Computed values

formula	symmetry	system	functional	remark	result	experiment
L12 CrPt3	Pm-3m	(111) surface, 8.9 Å film	DFT-HSE06	doubtful	work function 5.22 eV	-
VMn2Al5	I4/mmm	Re at the Mn position, 1 in every 8 substituted	DFT-r2SCAN	doubtful	density of states within about 0.4 eV of the Fermi level 0.414 states/eV per atom; spin polarisation near the Fermi level -23.86 %; net spin moment of the cell 17.83 μB; largest spin moment on one atom 3.019 μB	-
B1 ScAs (001)	-	slab thickness = 8.1 Å	DFT (LDA)	-	work function 4.41 eV	-
BaSr2AlO	P4/mmm	-	DFT (LDA)	-	computed band gap 0.00 eV	-
Ba3Al2Sn2 (100)	Immm	slab thickness = 9.1 Å	DFT-HSE06	-	density of states within about 0.2 eV of the Fermi level 0.642 states/eV per atom	-
Ag2HgSnS2Te2	C2	-	LC-ωPBE	-	computed widest gap near the Fermi level 5.099 eV; computed gap between filled and empty levels 5.099 eV	-
ZrCo4P2	P4_2/mnm	-	DFT-PBEsol	-	volume 11.6 Å³/atom	-
SrAgCuSi2	I-4m2	Zn at the Ag position, 1 in every 5 substituted	DFT-HSE06	-	density of states within about 0.4 eV of the Fermi level 0.253 states/eV per atom	-
ordered InP0.375Sb0.625	R3m	neutral P vacancy (site 3 of 3), supercell size: 48 atoms, reference: pure elements	r2SCAN+D4+SOC	doubtful: it includes the strain energy of another functional's geometry	formation energy 2.65 eV	-
Cs5CuBi2	R-3m	(10-10) surface, 9.3 Å film	optB88-vdW	-	work function 2.05 eV	-
Y3PS2 (10-10)	P-3m1	slab thickness = 13.5 Å	MS-PBEl	doubtful: it includes the strain energy of another functional's geometry	surface energy 1.12 J/m2	-
LaRhP (11-20)	P6_3/mmc	slab thickness = 4.1 Å	DFT-PBEsol	-	surface energy 1.48 J/m2	-
Ni2B	I4/mcm	Ga at the B position, 1 in every 8 substituted	r2SCAN+SOC	-	substitution energy 1.44 eV	-
Rb2K2BeAs2 (11-20)	R-3m	slab thickness = 11.4 Å	DFT-r2SCAN	-	surface energy 0.31 J/m2	-
Mg3Au2Zn4	C2/m	-	DFT-HSE06	doubtful: it includes the strain energy of another functional's geometry	formation energy -0.26 eV/atom	-
ordered Hf0.5Ti0.5WO4	Imm2	N at the O position (site 1 of 4), 12.5% N-doped	DFT-r2SCAN	-	lattice constant a 6.703 Å; lattice constant b 6.732 Å; lattice constant c 6.083 Å; mean distance from the doped site to its 3 nearest neighbours 1.978 Å; change in volume per atom 0.529 %	-
IrCo3Ni2 (11-20)	P3m1	slab thickness = 7.7 Å	DFT (LDA)	doubtful: it includes the strain energy of another functional's geometry	surface energy 2.91 J/m2	-
Ti2Fe3Ge2	R3m	neutral Ge vacancy (11-fold site), periodic cell with 28 atoms	DFT-r2SCAN	doubtful	density of states within about 0.4 eV of the Fermi level 0.683 states/eV per atom; spin polarisation near the Fermi level -26.30 %; net spin moment of the cell 8.379 μB; largest spin moment on one atom 2.324 μB	-
RhCoP	P4/nmm	-	PET-OMat-S (machine-learned potential)	-	elastic constant C44 76.94 GPa; Poisson's ratio (Hill average) 0.318; longitudinal speed of sound in a polycrystal 6.260 km/s; transverse speed of sound in a polycrystal 3.232 km/s; elastic Debye temperature 470.0 K	-
RuB	-	(11-20)-cut slab, thickness ≈ 7 Å, Co substituted for the outermost Ru	PBEsol+DMFT	-	largest lasting moment of a d shell in the paramagnet 0.460 μB; largest instantaneous moment of a d shell 1.522 μB; mass enhancement of the quasiparticles 1.654	-
LiInP2O7	P2_1	-	DFT-r2SCAN	-	computed widest gap near the Fermi level 5.017 eV; computed gap between filled and empty levels 5.017 eV	-
FePd8	I4/mmm	-	HSEsol	-	largest spin moment on one atom 3.835 μB	-
Zr2RuZn	P4/mmm	-	PET-MAD-S 1.6 (machine-learned potential)	-	bulk modulus 117 GPa	-
δ-Al3Ni2	P-3m1	Cr substituting for Al (6-fold site), 1 in 18	DFT-HSE06	-	substitution energy 2.21 eV	-
Ti3Zr2C2N3 (100)	C2/m	slab thickness = 4.5 Å	vdW-DF-cx	doubtful: it includes the strain energy of another functional's geometry	surface energy 4.29 J/m2	-
Sb2Te3	-	S at the Te position (3-fold site) in a sheet, 1 in every 36 substituted	DFT-PBEsol	-	ionization potential 4.99 eV	-
ordered W0.5Mo0.5SSe	P2/m	-	MS1	-	hole mass (harmonic mean over directions) 0.949 m_e	-
ZrPt2Se5Te	Cm	freestanding sheet, 1-layer	HSE06+D3	-	computed band gap 1.27 eV	-
ordered PbS0.6Te0.4 (010)	R-3m	slab thickness = 4.3 Å	HISS	-	computed band gap 2.06 eV	-
Cu9CoSb2	P-3m1	-	DFT-r2SCAN	doubtful	density of states within about 0.4 eV of the Fermi level 0.323 states/eV per atom; energy of mixing from Cu3Sb and Cu3Co in the Pm-3m structure 39.49 meV/atom	-
alpha-WP2	-	N at the P position (6-fold site), 1 in every 24 substituted	vdW-DF	-	density of states within about 0.4 eV of the Fermi level 0.344 states/eV per atom	-
CaAu2Ge2	Fmmm	-	DFT-PBEsol	-	volume 20.2 Å³/atom	CaAu2Ge2 (I4/mmm): volume 20.08 Å³/atom (diffraction)